Ag3AsS3 [R3c, No. 161], neutral V_Ag center, 28-atom supercell, referenced to the pure elements by WC (remark: doubtful: it includes the strain energy of another functional's geometry) -> formation enthalpy 0.20 eV
hexagonal ReB2 [P63/mmc, No. 194] by DFT (r2SCAN) -> D(E) averaged from about 0.2 eV below to about 0.2 eV above E_F 0.201 states/eV per atom
ZrTiN [Pmn21], (100) surface, 4.8 Å film by DFT-PBE -> avg. NN distance r_NN 2.029 Å, vertical distance between the film's topmost and bottommost nuclei 3.108 Å, shortest interatomic distance 1.933 Å
ordered GaTe0.75Se0.25, two-dimensional (2D) nanosheet by PBE+D3(BJ) (remark: doubtful) -> ionization potential 5.43 eV
WHf [Cmmm, No. 65] by DFT-PBE -> cell volume per atom 18.4 Å3/atom
Zn2SrSb2 [P-3m1, No. 164], Se_Sb center, 1-in-12 replacement by PET-OMat-S (machine-learned potential) -> energy of substitution -0.83 eV
NiPt2Te3 [C2/m, No. 12] by MACE-MPA-0 (machine-learned potential) -> formation energy from the elements -0.30 eV/atom
BP [P63/mmc, No. 194], two-dimensional (2D) nanosheet, layer count 2 by DFT (LDA) -> ionization potential 5.37 eV
K3GaO3 [C2/m] by PBE+D3(BJ) -> theoretical maximum gap around the Fermi energy 2.734 eV, theoretical E_gap (HOMO-LUMO) 2.734 eV
ordered Ga0.6Al0.4N [Cm, No. 8], neutral Al_Ga center (site 3 of 3), 30-atom simulation cell by DFT-PBE -> theoretical maximum gap around the Fermi energy 2.700 eV, theoretical E_gap (HOMO-LUMO) 2.700 eV [experiment: Ga0.6Al0.4N (alloy, wurtzite, P63mc): band gap = 4.22 eV (film, 295 K, optical transmission)]
Al2GaIn2As5 [R3m, No. 160], (11-20) slab, t_film = 6.2 Å by r2SCAN+rVV10 (remark: doubtful: it includes the strain energy of another functional's geometry) -> E_surf 0.82 J m⁻²
Ga2InAl3As6 [P1, No. 1] by PET-OMat-S (machine-learned potential) -> cell volume per atom 24.5 Å3/atom
ScInN2 [P4/mmm], O substituting for N (next to 2 In and 4 Sc), 1 in 16 by DFT-PBEsol -> energy of substitution -2.55 eV
ordered In0.5Ga0.5Se [P3m1, No. 156] by r2SCAN+D3(BJ) -> orientationally averaged effective hole mass (harmonic average) 0.206 m0
In2NP, (100) film, about 8 Å thick (on the ordered crystal's own axes), with Sb for the outermost P by HSEsol -> electron affinity 3.95 eV
Sr3LiSbO6 [R-3c, No. 167], neutral V_Sr center, 44-atom supercell, referenced to the pure elements by PET-OMat-S (machine-learned potential) -> formation enthalpy 7.78 eV